{"formula": "orthorhombic B1 Pd3", "sg": "Pnma", "case": "axes c < a < b", "xc": "r²SCAN", "lattice parameter along the a axis [Å]": 5.485, "unit cell dimension b [Å]": 7.636, "c [Å]": 4.857, "experimental value": "a = 5.46, b = 7.56, c = 4.842 Å (diffraction, on the paper's own axes)"}
{"formula": "Sr2TiO4 in the Ruddlesden-Popper structure", "case": "(001) film at +1% biaxial strain, space group I4/mmm, the ideal Ruddlesden-Popper cell's axes a ≤ b", "xc": "r2SCAN+rVV10", "remark": "not checked against measurements", "unit-cell edge length a [Å]": 3.915, "unit-cell dimension b [Å]": 3.915, "c [Å]": 12.474, "cell volume divided by the number of formula units [Å³]": 95.58, "average bond angle at the anions bridging octahedra [deg]": 180.0}